tetragonal WSi2 (I4/mmm, no. 139), (101) face, film thickness 9.0 Å
functional: AM05
density of states within about 0.2 eV of the Fermi energy: 0.442 states/eV per atom

ordered Ge0.25Si0.75O2 (Cmmm, no. 65), neutral Ge-on-Si antisite (site 2 of 2), pure-element reservoirs, 24-atom supercell
functional: DFT-r2SCAN
remark: doubtful
defect formation enthalpy ΔHf: 3.43 eV

Ru, (10-10) surface slab, ≈12 Å thick, Ru → Ni substitution at the outermost Ru sites
functional: DFT-r2SCAN
electron work function: 5.05 eV

TiP2O7 (P2_1, no. 4)
functional: DFT-PBE
mean Ti–neighbor distance (6 nearest neighbors): 1.959 Å

Al2O3 (R-3, no. 148), (11-20) face, film thickness 9.6 Å
functional: DFT-PBEsol
mean nearest-neighbour (NN) spacing: 1.814 Å
film thickness t from the outermost nuclear positions: 9.085 Å
minimum nearest-neighbour distance: 1.708 Å

MoW6N7 (P-6m2, no. 187), Cl dopant on a N site (site 2 of 4), 4.76% Cl-doped
functional: DFT-PBEsol
density of states within about 0.4 eV of the Fermi energy: 0.505 states/eV per atom

C49 ZrSi2, neutral Zr monovacancy, 30-atom host supercell
functional: DFT-r2SCAN
avg. 1NN radial relaxation around the defect (+ outward, − inward): -0.113 Å
largest atomic shift in the host crystal: 0.184 Å

MoRe3S3Se2Te3 (Cm, no. 8)
functional: SevenNet-l3i5 (machine-learned potential)
remark: doubtful: it includes the strain energy of another functional's geometry
mixing enthalpy with respect to Cm Mo4S3Se2Te3 and Cm Re4S3Se2Te3: -18.83 meV per atom

TiW2 (Fmmm), (100) surface, 4.7 Å film
functional: DFT-PBEsol
surface energy σ: 3.33 J/m²

MoTi (Cmmm, no. 65), (100) face, film thickness 11.1 Å
functional: DFT-PBE
electron work function: 3.67 eV

Al3Ag2NaO6 (C2/m, no. 12)
functional: DFT-PBEsol
hole effective mass (harmonic mean over directions): 1.159 m_e
highest Gamma-point phonon wavenumber of the calculated cell: 602.3 cm^-1

Ga4CaO7 (C2/c, no. 15), neutral Ga monovacancy (site 2 of 2), pure-element reservoirs, 24-atom supercell
functional: DFT-PBE
defect formation enthalpy ΔHf: 9.41 eV

wurtzite ZnO, (10-10) face, film thickness 11.4 Å
functional: DFT-PBE
electron affinity χ: 4.90 eV
experiment: electron affinity 4.6 eV ((10-10) face)

Zn3SSe2 (Cmc21), (100) surface, 11.7 Å film
functional: PBE+D3(BJ)
ionization energy: 5.88 eV

FeNi (P-6m2, no. 187), neutral Fe monovacancy, Ni-rich limit, 36-atom supercell
functional: DFT-PBEsol
defect formation enthalpy ΔHf: 1.85 eV

PbAu2Ca2 (P4/mbm, no. 127), Bi dopant on a Pb site, substitution level 1/6
functional: DFT-PBEsol
a-axis lattice constant: 7.953 Å
lattice parameter c: 3.844 Å
average distance from the dopant site to its 14 nearest neighbors: 3.485 Å
volume change per atom: 0.258 %

Nb2Hf3C2N3 (Imm2, no. 44)
functional: DFT-PBEsol
density of states within about 0.4 eV of the Fermi energy: 0.358 states/eV per atom

GaIn2N3 (P3m1, no. 156), Zn dopant on a Ga site (site 1 of 2), substitution level 1/6
functional: DFT-PBE
remark: doubtful: it includes the strain energy of another functional's geometry
ΔE_sub: 1.98 eV

BiSbSeSTe, 2D slab
functional: DFT-r2SCAN
electron affinity χ: 4.72 eV

ordered Sn0.1Si0.4Ge0.5 (Cm, no. 8), neutral Ge monovacancy (site 2 of 5), pure-element reservoirs, 30-atom supercell
functional: vdW-DF2
remark: doubtful: it includes the strain energy of another functional's geometry
defect formation enthalpy ΔHf: 0.91 eV

W2NbCN2 (P-6m2, no. 187), (11-20) face, film thickness 5.8 Å
functional: DFT (LDA)
surface energy σ: 3.45 J/m²

SbTe2I (Pmma, no. 51), neutral Sb monovacancy, 32-atom host supercell
functional: DFT-r2SCAN
avg. 1NN radial relaxation around the defect (+ outward, − inward): -0.269 Å
largest atomic shift in the host crystal: 0.467 Å

Ga2FeTe4 (P-42m, no. 111), neutral Te monovacancy, pure-element reservoirs, 28-atom supercell
functional: PET-OMat-S (machine-learned potential)
remark: not the ground state
defect formation enthalpy ΔHf: 2.13 eV

Pt6GeSi2 (P-6)
functional: DFT (LDA)
remark: doubtful: it includes the strain energy of another functional's geometry
E_form: -0.55 eV per atom